Computed values

mBJ gives chalcopyrite MgSiP2 (space group I-42d) (+3% biaxial strain in the (001) plane, other dimensions held) a calculated bandgap of 2.16 eV. When unstrained MgSiP2 (I-42d) is measured, the band gap is 2.2 eV.
DFT (LDA) gives orthorhombic Sc2ZrAs2Se2 (space group Pmmm) (+4.5% biaxial strain in the (010) plane, other dimensions held) a calculated bandgap of 0.00 eV.
HSE06@PBE predicts that trigonal GaAlAs2 (space group P3m1) (-2% biaxial strain in the (0001) plane) has a calculated bandgap of 1.64 eV.
rVV10 predicts that rhombohedral GeSb2SeTe3 (space group R3m) (-0.5% biaxial strain in the (0001) plane) (remark: doubtful: the k-points may have missed a band edge, or a crossing of bands) has a calculated bandgap of 0.19 eV.
LAK predicts that VRh3 (space group Pm-3m) (+2.4% uniaxial strain along [001]) has a calculated bandgap of 0.00 eV.
PBE+SOC predicts that rhombohedral MoRh (space group R-3m) (+1% biaxial strain in the (0001) plane) has a calculated bandgap of 0.00 eV. Experiment gives unstrained MoRh (phase not stated) a band gap of 0 eV (a metal, no gap).
mBJ gives rhombohedral CdZnS2 (space group R3m) (-2% biaxial strain in the (0001) plane) a calculated bandgap of 2.79 eV.
DFT-PBE predicts that a sheet of BN (+2.25% biaxial strain in its plane) has a calculated bandgap of 4.49 eV.
GW (G₀W₀@PBE) predicts that hexagonal NaNbS2 (space group P63/mmc) (-2.25% biaxial strain in the (0001) plane, other dimensions held) has a calculated bandgap of 1.07 eV.
DFT-PBEsol predicts that trigonal Ag3Bi2 (space group P-3m1) has a calculated bandgap of 0.00 eV.
PBE+D4 predicts that cubic Al3GaP4 (space group P-43m) (+1.5% uniaxial strain along [001]) has a calculated bandgap of 1.57 eV.
SCAN gives orthorhombic HfMoP2 (space group Imm2) (-2.4% uniaxial strain along [001], other dimensions held) a calculated bandgap of 0.00 eV.
HSE06@PBE gives hexagonal CaFCl (space group P63/mmc) (-1% biaxial strain in the (11-20) plane) a calculated bandgap of 7.19 eV.
DFT (LDA) predicts that cubic Na3SbSe3 (space group P213) has a calculated bandgap of 1.91 eV.
GW (G₀W₀@PBEsol) gives CuBr-IV (space group P4/nmm) a calculated bandgap of 1.76 eV. In experiments on CuBr (cubic, F-43m), the band gap is 2.94 eV (300 K, direct).
RPBE predicts that GaAl2PAs2 (space group P3m1) has a calculated bandgap of 1.29 eV.